With HSE06, we obtain for ordered Ga0.25Al0.75N (Pm, No. 6) a calculated band gap of 4.96 eV. When Ga0.25Al0.75N (alloy, wurtzite, P63mc) is measured, the band gap is 5.25 eV (film, 300 K, deep-UV photoluminescence).

With r2SCAN+D3(BJ)-ATM, we obtain for ZrNb2Si2C5 (P3m1) a density of states within about 0.2 eV of the Fermi energy of 0.323 states/eV per atom.

Calculations on ordered Sn0.5Ge0.5S0.25Te0.75 (Pm, No. 6) with rVV10 yield an enthalpy of formation of -0.24 eV per atom.

Calculations on ZrNbN2 (P4/mmm, No. 123) (+2.25% shear strain between [110] and [001]) with PBEsol yield a lowest optical-branch frequency at the BZ center (negative for an imaginary mode) of 160.5 cm^-1.

With PBEsol, we obtain for Al4N3P (Cm) a Voigt–Reuss–Hill shear modulus of 76.97 GPa, an aggregate Young's modulus Y (VRH) of 197.3 GPa, an isotropic Poisson ratio (VRH) of 0.281, an empirically estimated Vickers hardness of 11.62 GPa and a longitudinal wave velocity of the polycrystalline aggregate of 9.218 km/s.

With rev-vdW-DF2, we obtain for Sn2PtSe6 (P-31m, No. 162) (-0.75% biaxial strain in the (0001) plane) (remark: without LO-TO splitting) a highest optical phonon frequency at Γ of 230 cm^-1.

With HSE06, we obtain for Fr2WOCl5 (I4mm, No. 107) (remark: without LO-TO splitting) a highest optical phonon frequency at Γ of 1003 cm^-1.

With PBEsol, we obtain for SrCa2PbTeSe3 (Pm, No. 6) an enthalpy of formation of -1.56 eV per atom.

Calculations on MgBi4O8 (P-1, No. 2) (+2% biaxial strain in the (001) plane) with r2SCAN+D3(BJ)-ATM yield a mean atomic volume of 15.5 Å³/atom.

With PBEsol+D3, we obtain for Rb4MgP2 (R-3m) an enthalpy of formation of -0.33 eV per atom.

Calculations on WNb2C3 (Amm2, No. 38) with r2SCAN yield a density of states within about 0.2 eV of the Fermi energy of 0.565 states/eV per atom, an orientationally averaged unscreened plasma frequency of 4.086 eV and an orientation-averaged ρλ product of 11.56 10⁻¹⁶ Ω m².

With PBEsol, we obtain for Na2ZnO2 (Ibam) a lowest optical-branch frequency at the BZ center (negative for an imaginary mode) of -73.68 cm^-1, a ⟨ε_∞⟩ of 3.629 and a static refractive index n(0) averaged over directions of 1.905.

With HSE12s, we obtain for Nb3B4 (Immm) a lowest optical-branch frequency at the BZ center (negative for an imaginary mode) of 206.3 cm^-1.

Calculations on Hf2TaVS4Se4 (C2/m, No. 12) with HSE06+D3(BJ) yield a highest spin magnetic moment among all atomic sites of 1.836 μ_B.

Calculations on Ti2NbMoN2 (P4mm, No. 99) with r2SCAN+D3(BJ) (remark: doubtful: the cells may differ in a second way, such as a distortion that only some of them made, so their differences needn't come from the stated change) yield a mixing energy relative to TiMoN and TiNbN in the P4/nmm structure of 40.65 meV/atom.

With PBEsol, we obtain for LaNiGe (I41md) a lowest optical-branch frequency at the BZ center (negative for an imaginary mode) of 58.31 cm^-1.